Computed values

An isolated sheet of indium(II) selenide was studied in PBE+D3, where its theoretical maximum gap around the Fermi energy equals 1.438 eV and its theoretical HOMO-LUMO gap equals 1.438 eV.
Measurements on BaSrTi2O6 (alloy, Pm-3m) find a band gap of 3.46 eV (film, optical absorption edge). A Zr_Ti center (site 1 of 2) in monoclinic BST 50/50 in Cm (1 of 6 replaced) was studied in DFT-PBEsol, where its theoretical maximum gap around the Fermi energy equals 2.170 eV and its theoretical HOMO-LUMO gap equals 2.170 eV.
Measurements on undoped ZnO (wurtzite, P63mc) find a band gap of 3.4 eV (300 K). A V_Zn^0 center in orthorhombic zinc monoxide in Immm (biaxial ε∥ = -1% on (110), 32 atoms/cell) was studied in PBE+D3(BJ) (remark: doubtful: the moment doesn't fit the electron count, so bands are partly filled on this k-mesh), where its theoretical maximum gap around the Fermi energy equals 0.880 eV and its theoretical HOMO-LUMO gap equals 0.000 eV.
Within DFT (LDA), monoclinic MgZn4S4Se in Cm is found to have a theoretical maximum gap around the Fermi energy of 1.768 eV and a theoretical HOMO-LUMO gap of 1.768 eV.